{"compound": "Sc3Hf3MnTeSe", "space_group": "P-6, #174", "system": "spins alternating (10-10) planes", "method": "PBEsol", "magnetic moment [μB/atom]": 0.0}
{"compound": "tetragonal rutile VO2", "system": "+3% shear strain between [001] and [100]", "method": "PBEsol+U", "magnetic moment [μB/atom]": 0.3}
{"compound": "Ti3RuCoCu", "space_group": "I4/mmm, #139", "system": "+1.5% biaxial strain in the (001) plane, other dimensions held", "method": "r2SCAN", "magnetic moment [μB/atom]": 0.1}
{"compound": "DyPtPb", "space_group": "F-43m, #216", "method": "LDA", "remark": "not the ground state", "magnetic moment [μB/atom]": 1.7}
{"compound": "CrS2", "space_group": "C2/m", "system": "on the lattice of TiS2", "method": "r2SCAN+rVV10", "magnetic moment [μB/atom]": 0.7}
{"compound": "VCo2Sn", "space_group": "Fm-3m", "method": "PBEsol", "magnetic moment [μB/atom]": 0.7, "lab value": "saturation moment per atom 0.3 μB (L2_1)"}
{"compound": "MgVF6", "space_group": "C2/m, #12", "system": "+2% biaxial strain in the (100) plane", "method": "PBEsol", "magnetic moment [μB/atom]": 0.1}
{"compound": "NiPbF6", "space_group": "R-3, #148", "method": "PBEsol+SOC", "magnetic moment [μB/atom]": 0.2}
{"compound": "Pt10NiPd", "space_group": "P2/m, #10", "method": "r2SCAN", "remark": "doubtful", "magnetic moment [μB/atom]": 0.2}
{"compound": "Ni2SiO4", "space_group": "Fd-3m", "system": "-1.5% uniaxial strain along [111], other dimensions held", "method": "WC", "magnetic moment [μB/atom]": 0.6}
{"compound": "PuSb", "space_group": "P4/mmm, #123", "method": "PBEsol", "magnetic moment [μB/atom]": 2.9, "lab value": "PuSb (Fm-3m): saturation moment per atom 0.335 μB (magnetization along the easy [100] axis)"}
{"compound": "BaInVF6", "space_group": "P3m1", "system": "spins up-up-down", "method": "WC", "magnetic moment [μB/atom]": 0.1}
{"compound": "FeCuC5N6O", "space_group": "I4mm", "system": "-0.8% biaxial strain in the (110) plane", "method": "WC", "magnetic moment [μB/atom]": 0.1}
{"compound": "UAu2", "space_group": "Cmcm, #63", "method": "WC", "magnetic moment [μB/atom]": 0.9}
{"compound": "W2CrMn", "space_group": "Fm-3m", "system": "on the lattice of V2CrMn", "method": "SOGGA11", "magnetic moment [μB/atom]": 0.0}
{"compound": "cubic Heusler Mn3Ga", "system": "at 1.5 GPa", "method": "HSE06", "magnetic moment [μB/atom]": 1.0, "lab value": "Mn3Ga (cubic D0_3, Fm-3m): saturation moment per atom 0.133 μB (film, 300 K, on V-buffered MgO, possible atomic disorder)"}
{"compound": "Mn5FePt2Ni8", "space_group": "P-1, #2", "method": "LDA", "magnetic moment [μB/atom]": 1.3}
{"compound": "Fe3In", "space_group": "P63/mmc", "system": "spins 120° order", "method": "PBEsol", "magnetic moment [μB/atom]": 0.0}
{"compound": "AgNi2VS4", "space_group": "P-42m, #111", "system": "+1% biaxial strain in the (001) plane", "method": "v2-sregTM", "magnetic moment [μB/atom]": 0.2}
{"compound": "CoPtF6", "space_group": "R-3, #148", "method": "B3LYP", "magnetic moment [μB/atom]": 0.4}
{"compound": "TaNb2Cr2N5", "space_group": "Imm2, #44", "system": "at 15 GPa", "method": "HLE17", "magnetic moment [μB/atom]": 0.6}
{"compound": "Na2ScCrO4", "space_group": "P2/m, #10", "method": "HSE06", "magnetic moment [μB/atom]": 0.4}
{"compound": "CoPt2Pd5", "space_group": "I4/mmm, #139", "system": "spins alternating (101) planes", "method": "PBEsol", "magnetic moment [μB/atom]": 0.0}
{"compound": "VOF2", "space_group": "Imm2", "system": "spins up-up-down-down", "method": "HSE06+D3(BJ)", "magnetic moment [μB/atom]": 0.0}
{"compound": "Ca3CoO6", "space_group": "Fm-3m, #225", "method": "PBEsol+SOC", "magnetic moment [μB/atom]": 0.3}
{"compound": "Fe2Pd2Ni5", "space_group": "C2/m, #12", "system": "+3% biaxial strain in the (010) plane", "method": "r2SCAN", "magnetic moment [μB/atom]": 1.2}
{"compound": "IrNi6Cu", "space_group": "P4/mmm, #123", "method": "r2SCAN+rVV10", "magnetic moment [μB/atom]": 0.6}
{"compound": "CoAu3In3Sn", "space_group": "Pmm2, #25", "system": "spins ferromagnetic", "method": "PBEsol", "magnetic moment [μB/atom]": 0.1}
{"compound": "Ca2CoAlO6", "space_group": "C2/m", "system": "on the lattice of Ca2IrAlO6", "method": "HSEsol", "magnetic moment [μB/atom]": 0.2}
{"compound": "Ti4WCu3", "space_group": "P4/mmm", "method": "mBEEF", "magnetic moment [μB/atom]": 0.3}
{"compound": "Tl2NiCl5", "space_group": "I4mm, #107", "method": "HSE06", "magnetic moment [μB/atom]": 0.1}
{"compound": "Mg4NiO5", "space_group": "C2/m, #12", "system": "spins up-up-down", "method": "PBEsol", "magnetic moment [μB/atom]": 0.1}